* gas-phase dissociative electron attachment e⁻ + BMe2(OAc) → BMe2⁻ + OAc: CCSD(T)//ωB97X-D3(BJ) (remark: not checked against measurements) thermodynamic energy threshold E_thr at 0 K 5.62 eV
* bare Ru(0001), reaction MoO2Cl2 → MoO2Cl* + Cl* at a full inhibitor layer of (dimethylamino)trimethylsilane (bound by SiMe3(NMe2) → SiC5H14N* + ½ H2; 1.9 per nm²), less one molecule per cell,, 1.57 nm² cell, gas at 10 Pa: transition-state theory on optB88-vdW//r2SCAN+rVV10 (remark: not checked against measurements; an upper limit; with estimated vibrations) common logarithm of the net per-site reaction rate in s⁻¹ at 250 °C, competition from other reactions ignored 4.2, common logarithm of the net per-site reaction rate in s⁻¹ at 400 °C, competition from other reactions ignored 4.2, common logarithm of the net per-site reaction rate in s⁻¹ at 550 °C, competition from other reactions ignored 4.1
* MgNiGe (Pnma): DFT-PBEsol unit-cell parameter a 6.4298 Å, unit cell dimension b 4.049 Å, lattice constant c 6.8455 Å [lab value: a = 6.474, b = 4.072, c = 6.943 Å (orthorhombic TiNiSi type, 300 K, Pnma setting, X-ray diffraction, on the paper's own axes)]
* gas-phase oxidative addition CoCp(CO) + SiH2Cl2 → CoH(SiHCl2)Cp(CO): ωB97X-D3(BJ) net charge on the Co atom in reactant 1 by Hirshfeld partitioning 0.15 e, Si–H interatomic distance for the bond undergoing reaction in the second reactant 1.47 Å, Mayer bond order of the reacting Si-H bond in the second reactant 0.94, Hirshfeld charge on Si in the second reactant 0.35 e
* Lu2AlSi2 (Immm, #71), r2SCAN-relaxed structure, a < b < c: r2SCAN + Boltzmann transport with a constant relaxation time (remark: this method missed its lab check on Hall coefficients for a constant mean free path; so anisotropic that a polycrystal's value can lie far from the mean) weak-field ordinary Hall coefficient at 295 K with the magnetic field along the a axis 3.71 ×10⁻¹⁰ m³/C, weak-field ordinary Hall coefficient at 295 K with the magnetic field along the b axis 6.46 ×10⁻¹⁰ m³/C, R_H (ordinary, B → 0, B ∥ c, T = 295 K, negative if electron-like) 2.17 ×10⁻¹⁰ m³/C, ordinary R_H at 295 K (low-field limit, directional average, negative if electron-like) 4.11 ×10⁻¹⁰ m³/C
* bcc Mo(110) / D022 Al3V(112) junction, listed bottom to top, common cell with 11:3 surface unit cells, peak strain 0.7%, successive crystals' close-packed directions rotated 18°: DFT-r2SCAN (remark: this method missed its lab check; an idealized interface) W_a for Al3V over Mo 3.68 J/m2
* H-terminated Si(100)-(2×1) (one H per dimer atom), O atom (in C2HF3O2; bonded to C, and to Si of the surface) of reacted CF3COOH (inserted into a surface Si-Si bond), surface coverage 0.85 nm⁻²: r2SCAN on r2SCAN+rVV10 geometries (remark: other products may be lower) ground-state partial charge on O from Bader analysis -1.40 e, O Bader charge (core-hole state, incl. hole charge) -0.82 e, screening electrons gained by the adsorbate with the core hole (Bader count, which overstates charge transfer) 0.29
* amorphous Ta2O5 with 4.7 OH/nm², MoO2Cl2 adsorbed on a full inhibitor layer of aniline (bound by aniline + OH* → C6H6N* + H2O; 3.9 per nm²), less one molecule per cell,, surface cell area 1.27 nm²: transition-state theory on r2SCAN+rVV10 (remark: not checked against measurements; one patch of a glass that a learned potential made; the slab has a lower form; with estimated vibrations) Arrhenius activation energy for molecular desorption (400 °C) 0.63 eV, log10 of the frequency factor for molecular desorption in s⁻¹ at 400 °C 17.7, log10 of the rate constant for non-dissociative desorption in s⁻¹ at 250 °C 11.6, log10 of the rate constant for non-dissociative desorption in s⁻¹ at 400 °C 13.0
* amorphous Ga-Zn oxide (Ga:Zn = 1:5), O atom (bonded to 2 Ga and 2 Zn at 1.90 to 2.15 Å), defect-free, quenched sample 1: r2SCAN with semicore states (remark: such values missed their lab check; a learned potential made the glass; the sign means little, as η is near 1) ¹⁷O NMR quadrupolar coupling parameter C_Q -2.76 MHz
* calcium- and zirconium-codoped wurtzite AlN, with 16.7% and 16.7% of cation sites occupied, respectively, (0001) film, equibiaxial strain 0%, one SQS realization (Al32Ca8Zr8N48), single polarization domain: DFT-PBEsol (remark: not checked against measurements) elastic stiffness C11 253 GPa, elastic stiffness C12 129 GPa, elastic stiffness C13 114 GPa, elastic stiffness C33 201 GPa, elastic stiffness C44 75 GPa
* single Rh adatom at a B-type step on Rh(111) with 50% Zn in the edge row, at every other site: transition-state theory on r2SCAN+rVV10 with PBEsol's prefactor (remark: this method missed its lab check on barriers; the adatom is metastable, as it's lower once it enters or rearranges the surface; the slab's magnetism may be an artefact; the added element's arrangement is assumed) k_terrace per path for hopping (T = 25 °C) 6.7e+08 s⁻¹, k_terrace per path for hopping (T = 100 °C) 3.4e+09 s⁻¹, k_terrace per path for hopping (T = 250 °C) 2.2e+10 s⁻¹, k_terrace per path for hopping (T = 400 °C) 6.1e+10 s⁻¹
* hydroxylated monoclinic ZrO2(-111), with 4.5 bridging OH per nm², reaction C2H5O* → C2H4 + O* + H* at a full inhibitor layer of ethanol (bound by EtOH + OH* → C2H5O* + H2O; 4.5 per nm²), 1.33 nm² cell: HSE06-D3(BJ)//r2SCAN+rVV10 (remark: r2SCAN+rVV10 missed its lab check on layers' densities and losses) kinetic barrier 1.68 eV, reaction energy before product desorption 0.92 eV, ΔE_r (gaseous product desorbed) 1.36 eV, energy required to desorb the gaseous product 0.43 eV
* Cl substituting for Si at the coincidence interface of Si-terminated NiSi2(111) with Ti-terminated TiN(111), one solute atom per 0.88 nm², matched at 7:12 surface cells, rotated by 10.9°, TiN strained by -2.8% and -2.8%: DFT-PBEsol (remark: the same calculation in r2SCAN missed its lab check; an idealized interface, with no sites tried inside the TiN; the conductor would break within itself first) Rice-Wang change in cleavage work per impurity atom (negative when embrittling), impurity left on the NiSi2 side of the cleaved interface -1.26 eV
* gas-phase reaction Co(iPr-dad)2 → Co(iPr-dad) + iPr-dad, iPr-dad: 1,4-diisopropyl-1,4-diazabutadiene: a collision-limit estimate on ωB97M(2)//PBE0-D3(BJ) with Lindemann falloff (remark: not checked against measurements; a ground state's spin is unsure) common logarithm of an upper bound to k in s⁻¹ at 300 °C, N2 bath gas at 100 Pa -5.1
* beta-trisilicon tetranitride, carbon interstitial defect (C_{i}), M_tot = 1 μ_B at q = -1, M_tot = 0 μ_B at q = -2, metastable state at q = -2: DD-r2SCAN E(-2/-1) - E_VBM 4.41 eV, E_CBM - E(-2/-1) 2.54 eV
* wurtzite AlN with La on 8.33% of the cation sites, (0001) film at -2% biaxial strain, one quasi-random Al44La4N48 cell: r2SCAN+rVV10 (remark: not checked against measurements) a lattice parameter 3.116 Å, c 5.139 Å
* a free-standing (100) film of 6 cation layers cut from polar orthorhombic (Pca21) Hf0.5Zr0.5O2, polar axis c, Hf and Zr in alternate planes, 1×2 cell, bare, doped with 1 Ge for Hf per 51 Å² cell, dopants in the second cation layer at the face with the lower vacuum level before doping: LDA on r2SCAN+rVV10 geometries (remark: the same calculation in r2SCAN+rVV10 missed its lab check; includes the doped film's leaving its phase with the dopants in the middle) segregation energy from the film's middle (negative if favorable) 0.043 eV per Ge
* WSi2 (I4/mmm), In on Si's site, rich limits set by the pure elements or spontaneous vacancies, ignoring other compounds: PBEsol on r2SCAN geometries (remark: not checked against measurements; may not be converged with the cell's size) solution energy of In under W-rich conditions, relative to bulk In 1.77 eV, solution energy of In under Si-rich conditions, relative to bulk In 2.44 eV
* 4H-SiC (P63mc), I on C's site, on the 2b site with 4 Si neighbours at a mean 1.88 Å: DD-RSH-CAM E(+2/+3) - E_VBM 1.86 eV, E_CBM - E(+2/+3) 1.48 eV, E(-1/0) - E_VBM 2.89 eV, E_CBM - E(-1/0) 0.45 eV
* isolated neutral Ti–Pd atom pair, most stable electronic state found within the spin-unrestricted approach: scalar-relativistic r2SCAN ⟨S²⟩ at 0.6 Å 2.50, ⟨S²⟩ at 0.7 Å 2.02, ⟨S²⟩ at 0.8 Å 2.03, ⟨S²⟩ at 0.9 Å 2.04, ⟨S²⟩ at 1 Å 2.04, ⟨S²⟩ at 1.1 Å 2.03
* interstitial C at the Σ5 (310)[001] symmetric tilt grain boundary in θ-CuAl2, one solute atom per 0.91 nm²: RPBE (remark: not checked against measurements) segregation energy of the most favorable segregation site, with respect to an interstitial site in bulk CuAl2 (negative for binding) -0.24 eV
* S-doped GaN (P63mc, 1.39% of N sites substituted, 6.1×10²⁰ cm⁻³), periodically repeated neutral dopants, lattice constants fixed at the undoped r2SCAN values: DFT-r2SCAN (remark: the same calculation in HSE06 missed its lab check) change in the electron optical mass on including SOC (rigid bands of the undoped host filled with as many electrons) 0.0 %
* hydroxylated monoclinic HfO2(-111), with 2.3 terminal OH and 2.3 bridging OH per nm², Cl atom (in Cl3Hf; bonded to Hf) of reacted HfCl4 (split into Cl3Hf (on Hf and O) and Cl (on Hf)), coverage 0.76 per nm²: r2SCAN ΔSCF on r2SCAN+rVV10 geometries (remark: not checked against measurements; other products may be lower) Cl 2p3/2 core-level shift with respect to Hf-bound Cl in gaseous HfCl4 -2.75 eV, Cl 2p3/2 XPS shift due to initial-state effects, relative to Hf-bound Cl in HfCl4 vapor -1.62 eV, Cl 2p3/2 core-level shift minus its initial-state part, relative to Cl bonded to Hf in gas-phase HfCl4 -1.13 eV
* InP (indium(III) phosphide), substitutional gallium impurity at the phosphorus site (GaP), total spin moment of 2 μB in the +2 charge state and 3 μB in the +1 charge state: DD-r2SCAN (remark: one charge is never the lowest (negative U); the same atoms are lower as another defect; the spin is unsure; from an extrapolated curve; such values missed their lab check) reorganisation energy λ for q = +2, starting at the q = +1 equilibrium geometry 0.21 eV, dimensionless Huang–Rhys coupling constant S for the defect relaxing in charge state +2 from its charge +1 geometry 23